We ran r²SCAN on ZrTaBe4 in P6/mmm and found that its shear modulus of elasticity is 128 GPa and its modulus of elasticity is 296 GPa.
When the (010) surface of CdGaSbS in Pca21 (against: water) is calculated with HSE06, as a correction to r²SCAN+rVV10, the ionisation potential at the HSE06 level is 5.14 eV and the electron affinity χ calculated with HSE06 is 3.59 eV.
When a neutral sulfur-site vacancy (VS) in hexagonal ScInS2 in P6_3/mmc (S-rich chemical potentials) is calculated with r²SCAN, the formation energy E_f is 3.49 eV.
We ran r²SCAN0 on trigonal Lu8Y7CrO24 in P-3m1 and found that its formation energy is -3.71 eV per atom.
We ran r²SCAN on tetragonal Np2Ni3P4 in P-4m2 and found that its shear modulus of elasticity is 81 GPa and its modulus of elasticity is 202 GPa.
When tetragonal LuAg8Zn16Ga7S32 in I-42m is calculated with r²SCANh, the theoretical E_g (with SOC) is 2.71 eV, the density is 4.49 g/cm^3 and the signed distance to the hull of all other phases (positive above) is 28 meV per atom.
When an interstitial hydrogen atom (H_i) in orthorhombic Ba2LaO3 in Immm is calculated with r²SCAN, the binding energy (BE) of one additional H atom is 0.29 eV, the ΔV_rel(H_i) is 8.5 Å3 and the difference in total cell magnetic moment (with minus without one interstitial H atom) is 0.00 μ_B.
When triclinic Cu8PdB8C31N32 in P1 is calculated with r²SCAN (remark: the magnetic order is undecided), the net spin moment is 0.03 μ_B/atom.
When orthorhombic V2Te2O9 in Fdd2 is calculated with r²SCAN+rVV10, the density is 4.97 g/cm^3, the signed distance to the hull of all other phases (positive above) is -6 meV per atom and the cohesive energy per atom is 4.99 eV per atom.
We ran the study of adsorption in HSE06 (starting from r²SCAN's structures) on the (10-11) face of 9R-barium manganite and found that its ΔE_ads(H2O) at the HSE06 level is -0.83 eV.
When monoclinic BeGa2O4 in P2_1/m is calculated with r²SCAN, the average volume per atom is 11.2 Å^3/atom.
We ran r²SCAN on orthorhombic Ag2SnTe2S in Cmc2_1 and found that its net spin moment is 0.00 μ_B/atom.
We ran r²SCAN+rVV10 on GdHCl2 in P63/mmc and found that its energy of exfoliation is 12.9 meV Å⁻².
We ran r²SCAN+rVV10 on monoclinic Cu2InTe3 in Cc and found that its minimum anti-site pair energy is 0.26 eV.
We ran r²SCAN on Ta2B in I4/m and found that its net spin moment is 0.00 μ_B/atom.
We ran PBEsol on rhombohedral Ti8C5 in R-3m and found that its shear modulus of elasticity is 123 GPa and its modulus of elasticity is 301 GPa.
When an interstitial copper atom (Cu_i) in triclinic Sb8Se9S3 in P-1 is calculated with the study of a defect (r²SCAN+rVV10, against HSE06's band edges), the defect formation energy (DFE) with E_F at the center of the band gap, under defect-favoring growth conditions is 0.40 eV and the ΔE_f of the interstitial (E_F at mid-gap, μ of the pure element) is 0.15 eV.
When Sc2MnNi3 in P63/mmc is calculated with r²SCAN, the formation energy is -0.43 eV per atom.
We ran HSE06 on Ag4SnP10 in R3m and found that its theoretical VBM–CBM gap is 0.00 eV.
We ran PBEsol on orthorhombic NdMg5Ni in Cmcm and found that its average volume per atom is 21.5 Å^3/atom. Experimentally, it has a volume of 22.02 Å³/atom (293 K, diffraction).
When trigonal FeNiCuGe2 in P3m1 is calculated with r²SCAN (remark: the magnetic order is undecided), the net spin moment is 0.00 μ_B/atom.
When interstitial H in KAg2In3 in P6/mmm is calculated with r²SCAN, the binding energy (BE) of one additional H atom is -0.41 eV, the ΔV_rel(H_i) is 7.0 Å3 and the difference in total cell magnetic moment (with minus without one interstitial H atom) is 0.00 μ_B.
We ran r²SCAN+rVV10 on orthorhombic CdBeTe2 in Pna2_1 and found that its density is 5.61 g/cm^3, its signed distance to the hull of all other phases (positive above) is 18 meV per atom and its cohesive energy per atom is 3.01 eV per atom.
When Gd in R-3m is calculated with r²SCAN, the density is 7.61 g/cm^3, the signed distance to the hull of all other phases (positive above) is 21 meV per atom, the cohesive energy per atom is 4.00 eV per atom and the electronic density of states at the Fermi level N(E_F) is 0.75 per eV per atom. In experiments on Gd (P63/mmc), the cohesive energy is 397.5 kJ/mol (atomisation enthalpy). In experiments on Gd (hcp, P63/mmc), the density is 7.886 g/cm³ (298 K).